formula; space group; case; functional; elastic Debye temperature [K]; experiment
BaCaV2O7; C2; -; r2SCAN; 338.1; -
HfGeO4; Cmmm; -; r2SCAN; 593.0; -
tetragonal K2SiBr6; I4/m; -; PBEsol; 125.4; -
tetragonal AlScMgTe4; I-4; -; PBEsol; 155.2; -
monoclinic ordered PbS0.625Se0.375; C2/m; C2/m ordering, 46% unlike pairs; PET-OMat-S (machine-learned potential); 197.2; -
monoclinic TaPb2ScO6; P21/c; -; MACE-MPA-0+D3(BJ) (machine-learned potential); 376.0; -
Ga4AlAs3Sb2; Imm2; -; SevenNet-0+D3(BJ) (machine-learned potential); 230.2; -
CsRhS2; R-3m; -; PBEsol; 312.3; -
tetragonal AgK5O2Te; P4/mmm; -; r2SCAN; 212.8; -
BeMg3S4; I-42m; -; r2SCAN; 441.8; -
monoclinic BiCuO2; P21/m; -; r2SCAN+D3(BJ); 228.0; -
VNiGe; P-6m2; -; SevenNet-l3i5 (machine-learned potential); 374.3; -
monoclinic Mg2Ge2P3As; C2; -; HSE06; 375.3; -
monoclinic niobium(IV) oxide; C2/m; -; SevenNet-l3i5 (machine-learned potential); 358.6; NbO2 (I41/a): Debye temperature 591 K (single crystal, 295 K, from elastic constants, ultrasonic pulse transit times)
trigonal ZnCdSr2O2S2; P3m1; -; r2SCAN; 310.4; -
cubic titania; Fd-3m; -; r2SCAN; 370.0; TiO2 (phase not stated): Debye temperature 760 K (limit as T approaches 0 K)
CsRb3Gd4Te8; R-3m; -; PBEsol; 168.3; -
CdZr3S; Cmcm; -; PBEsol; 279.9; -
orthorhombic AlCu3Pt; Imm2; -; PBEsol; 349.8; -
GaAl5P4As2; Cm; -; GFN1-xTB (tight binding); 403.6; -
TaMoCo3Ni3; Amm2; -; HSE06; 484.1; -
monoclinic MgSnPbTe3; C2/m; C2 ordering, 57% unlike pairs; MACE-MPA-0 (machine-learned potential); 189.7; -
tetragonal ZnLiBN2; I-4m2; -; AM05+U; 453.8; -
orthorhombic CrNbHf4N6; Amm2; -; PBEsol; 508.8; -